beryllium zinc telluride (BeZn3Te4) [P-4m2], ε_biax = -2.4% in the (100) plane / r2SCAN / unit-cell edge length c 11.76 Å / density 5.670 g cm⁻³ / average distance from each atom to its closest neighbor 2.549 Å / min. Te–1NN distance 2.458 Å / maximum distance from Te to its first-shell neighbors 2.621 Å / ε_⊥ (normal to the (100) plane) 1.700 %
rubidium lithium sulfide (RbLiS) [P4/nmm] / LDA (remark: doubtful: it includes the strain energy of another functional's geometry) / formation energy from the elements -1.3 eV/atom
NaHI2 [I4/mcm] / r2SCAN / calculated electronic band gap 3.8 eV
In-Cu-Ag compound In2CuAg [Pm] / HISS (remark: doubtful) / ⟨v_F⟩ 10.50 10⁵ m/s
wurtzite ZnSe [P63mc] / PBEsol / average volume per atom 22 A^3/atom; vs experiment: volume = 22.39 Å³/atom (diffraction)
vanadia [Pmmn], with the lattice vectors of Ta2O5 / HSE06 / calculated direct gap E_g,dir 2.470 eV; vs experiment: unstrained V2O5 (Pmmn): smallest direct gap = 2.3 eV (powder, diffuse reflectance)
LaHTeSe [Pm] / PBEsol / a 6.018 Å / unit cell dimension b 4.645 Å / unit-cell edge length c 7.491 Å / density 5.498 g cm⁻³ / average distance from each atom to its closest neighbor 2.285 Å / conventional unit-cell parameter β 92.02 degrees
indium gallium antimonide (InGa3Sb4) [R3m] / HSE06 / calculated direct gap E_g,dir 0.359 eV / directional harmonic mean hole mass ⟨1/m_h*⟩⁻¹ 0.068 mₑ; vs experiment: Ga0.75In0.25Sb (alloy, F-43m): band gap = 0.5 eV (polycrystal, 300 K, electrical and optical)
La-Y-Bi compound LaYBi2 [C2/m] / HSE06 / calculated electronic band gap 0.0 eV
SiSn [P-4m2] / PET-OMAD-S (machine-learned potential) / average volume per atom 27 A^3/atom
Nb2AuB2 [Cmmm] / PBEsol (remark: without LO-TO splitting) / top zone-centre optical mode 905 cm-1
Sr2AsI [R-3m] / GW (G0W0 from r2SCAN) / calculated direct gap E_g,dir 2.826 eV
Al2Ge2O7 [C2/m] / r2SCAN / m_e* 0.36 mₑ
Tl2SnMg2Te4 [C2/m] / PET-OMAD-S (machine-learned potential) / frequency of the lowest Γ-point optical mode (negative values denote imaginary frequencies) 29.28 cm-1
gallium bismuth sulfide (GaBiS2) [P2/c] / PET-OMat-S (machine-learned potential) / polycrystalline shear modulus in the Voigt-Reuss-Hill approximation 21.08 GPa / isotropic Young's modulus in the Voigt–Reuss–Hill (VRH) scheme 57.07 GPa / ν_H 0.354 / v_L (polycrystal) 3.908 km s⁻¹ / polycrystalline shear wave velocity 1.860 km s⁻¹ / θ_D from elastic constants 217.9 K
L12 ScIr3 [Pm-3m] / r2SCAN / mean density of states in a window of roughly ±0.2 eV centred on E_F 0.980 states/eV per atom / ⟨v_F⟩ 4.125 10⁵ m/s / direction-averaged ω_p 6.480 eV / direction-averaged ρλ 6.215 10⁻¹⁶ Ω m²